RbIF (I4/mmm) was studied in LDA, where its average volume per atom equals 27 Å^3/atom. rock-salt AlN ((110) in-plane biaxial strain of -3%) was studied in SG4, where its average volume per atom equals 8 Å^3/atom. In experiments on unstrained AlN (P63mc), the volume is 10.43 Å³/atom (diffraction). Within SevenNet-l3i5 (machine-learned potential), Ti3AlC (Pm-3m) is found to have an average volume per atom of 15 Å^3/atom. Within PET-OMat-S (machine-learned potential), MoPt<sub>2</sub> (Immm) is found to have an average volume per atom of 15 Å^3/atom. Measurements on it find a volume of 14.77 Å³/atom (diffraction). TiCu<sub>2</sub>Ir (Fm-3m) was studied in r²SCAN, where its average volume per atom equals 13 Å^3/atom. Hf<sub>2</sub>PtSe<sub>3</sub>STe<sub>2</sub> (Cm) ((001) in-plane biaxial strain of +1%) was studied in rVV10, where its average volume per atom equals 26 Å^3/atom. Within HSE06, Ta5WCN5 (P3m1) is found to have an average volume per atom of 11 Å^3/atom. Within EAM (force field), Pt2Au (Fmmm) is found to have an average volume per atom of 16 Å^3/atom.